Simulation summary

ordered Mg₀.₂Zn₀.₈O [R3m]; rigid-ion Morse (force field); volume 12 Å³/atom
hexagonal ZnS, initial structure: wurtzite; DFT-PBE; volume 20 Å³/atom [experiment: volume 19.81 Å³/atom (diffraction)]
MoTaSe4 [P-6m2]; DFT (LDA); volume 20 Å³/atom
Pt₃NiAl₄ [R3], (0001) in-plane biaxial strain of -1.2%; EAM (force field); volume 15 Å³/atom
Ge₂SiN₄ [I4̄2d], (001) in-plane biaxial strain of -2.4%; PET-OMat-S (machine-learned potential); volume 11 Å³/atom
HfMoN₂ [P3m1]; DFT-PBEsol; volume 11 Å³/atom
Ag3NbS4 [P-43m]; DFT-PBEsol; volume 26 Å³/atom
Al₄ZrC₄ [P3̄m1]; DFT-PBE; volume 12 Å³/atom